{"formula": "Sr3MoO6", "sg": "P21/c", "case": "at 8 GPa", "xc": "GGA-PBEsol", "volume [Å3/atom]": 13.6}
{"formula": "C4Cl3CoO4Si", "sg": "R3, No. 146", "xc": "r²SCAN+rVV10+SOC", "volume [Å3/atom]": 18.4}
{"formula": "chalcopyrite InAgTe2", "case": "at 1 GPa", "xc": "GGA-PBEsol", "volume [Å3/atom]": 32.3, "experimental value": "InAgTe2 (I-42d) at ambient pressure: volume 33.02 Å³/atom (diffraction)"}
{"formula": "ordered Si1.5Ge0.5C3", "sg": "Cm, No. 8", "case": "uniaxial [100] strain of +1.2%", "xc": "SevenNet-0 (machine-learned potential)", "volume [Å3/atom]": 9.7}
{"formula": "LaAg5Se4", "sg": "C2/m", "case": "+1.6% biaxial strain in the (100) plane", "xc": "SG4", "volume [Å3/atom]": 23.5}
{"formula": "SnAu6Sr2", "sg": "C2/m, No. 12", "xc": "HSE06", "volume [Å3/atom]": 23.2}
{"formula": "Ge2Si", "sg": "I4/mcm", "xc": "r²SCAN", "volume [Å3/atom]": 17.6}
{"formula": "FeLaMg", "sg": "C2/m, No. 12", "case": "at 2 GPa", "xc": "r²SCAN", "volume [Å3/atom]": 22.9}
{"formula": "C5FeSe5", "sg": "C2/c, No. 15", "xc": "r²SCAN+rVV10", "volume [Å3/atom]": 24.6}
{"formula": "stannite HgCu2GeS4", "case": "-3% equibiaxial strain in (110)", "xc": "HSE06", "volume [Å3/atom]": 19.4, "experimental value": "unstrained HgCu2GeS4 (I-42m): volume 19.84 Å³/atom (diffraction)"}
{"formula": "Ru3Cr", "sg": "Pmmn, No. 59", "xc": "r²SCAN", "volume [Å3/atom]": 13.0}
{"formula": "Fe3RuTi4", "sg": "I4/mmm, No. 139", "case": "at 4 GPa", "xc": "GGA-PBEsol", "volume [Å3/atom]": 12.6}
{"formula": "ScLuC3N6", "sg": "R3, No. 146", "xc": "MACE-MPA-0 (machine-learned potential)", "volume [Å3/atom]": 14.7}
{"formula": "PbHgTe2", "sg": "P4/mmm", "xc": "PET-OMat-S (machine-learned potential)", "volume [Å3/atom]": 31.8}
{"formula": "Al5W", "sg": "R32, No. 155", "xc": "HSEsol", "volume [Å3/atom]": 15.0}
{"formula": "ordered Mg0.5Zn0.5S", "sg": "Pmc2_1, No. 26", "case": "uniaxial [010] strain of -2.4%", "xc": "PET-OMAD-S+D3(BJ) (machine-learned potential)", "volume [Å3/atom]": 20.1}
{"formula": "Ni5Fe", "sg": "C2/m, No. 12", "xc": "EAM (force field)", "volume [Å3/atom]": 11.0}
{"formula": "C7H5Br2NO2", "sg": "P-1, No. 2", "xc": "HSE06+D3(BJ)", "volume [Å3/atom]": 12.3, "experimental value": "volume 12.35 Å³/atom (293 K, diffraction)"}
{"formula": "HgAg2SiSe3Te", "sg": "Cm, No. 8", "xc": "GGA-PBEsol", "volume [Å3/atom]": 26.4}
{"formula": "RuTl4O4", "sg": "C2/m, No. 12", "xc": "GGA-PBEsol", "volume [Å3/atom]": 19.1}
{"formula": "Y2C3N6", "sg": "R-3c, No. 167", "case": "+1.2% equibiaxial strain in (0001)", "xc": "PET-OMat-S (machine-learned potential)", "volume [Å3/atom]": 16.8}
{"formula": "C4H6N4O3Se2", "sg": "P-1, No. 2", "xc": "HSE06+D3(BJ)", "volume [Å3/atom]": 11.3}
{"formula": "Mo2MgCaN6", "sg": "P1, No. 1", "case": "+2% equibiaxial strain in (010)", "xc": "PET-OMAD-S (machine-learned potential)", "volume [Å3/atom]": 14.1}
{"formula": "ScGdSi", "sg": "I4/mmm, No. 139", "case": "+3% equibiaxial strain in (001)", "xc": "GGA-PBEsol", "volume [Å3/atom]": 23.4}
{"formula": "Sr12Si3GeO4", "sg": "Pm, No. 6", "case": "uniaxial [001] strain of +1.5%", "xc": "GGA-PBEsol", "volume [Å3/atom]": 25.2}
{"formula": "ordered Ag2Te0.5S2.5", "sg": "I4/m, No. 87", "case": "at 5 GPa", "xc": "CHGNet 0.3.0 (machine-learned potential)", "volume [Å3/atom]": 18.8}
{"formula": "AgNi3Co4", "sg": "P2/m, No. 10", "xc": "MACE-MPA-0 (machine-learned potential)", "volume [Å3/atom]": 11.9}
{"formula": "BaNi3", "sg": "R-3m", "xc": "r²SCAN", "volume [Å3/atom]": 19.2}
{"formula": "CdHfO3", "sg": "R-3", "xc": "r²SCAN", "volume [Å3/atom]": 13.1}
{"formula": "Al2W5C3", "sg": "R-3m, No. 166", "case": "at 15 GPa", "xc": "SevenNet-0 (machine-learned potential)", "volume [Å3/atom]": 12.0}
{"formula": "CaMgPt4", "sg": "F-43m", "xc": "GGA-PBEsol", "volume [Å3/atom]": 17.6}
{"formula": "MgSi2", "sg": "P4_2/mnm, No. 136", "xc": "rev-vdW-DF2", "volume [Å3/atom]": 24.1}